Computed values

Calculations on MnFeNi2 (space group No. 47) (+1.5% (010) biaxial strain, out-of-plane dimension fixed) with MACE-MPA-0 (machine-learned potential) yield a strain energy per atom of 4.802 meV/atom and a mean biaxial stress (tension positive) of 4.251 GPa. Calculations on Si3GeSn2 (space group No. 44) (+2% (001) biaxial strain, out-of-plane dimension fixed) with DFT-LDA (remark: doubtful) yield a N(E) within ~0.2 eV of E_F of 0.042 states/eV per atom. With WC, we obtain for Li2S (space group P63/mmc) a volume per atom of 14 A^3/atom. In the lab, Li2S (Fm-3m) shows a volume of 15.62 Å³/atom (diffraction). With HSE06 hybrid DFT, we obtain for zinc-blende SiGe (space group F-43m) a theoretical energy band gap of 1.2 eV. As measured, Si0.5Ge0.5 (alloy, amorphous) has an optical gap of 1.45 eV (film, hydrogenated a-Si,Ge:H, about 50 at.% Ge, glow discharge, Tauc plot).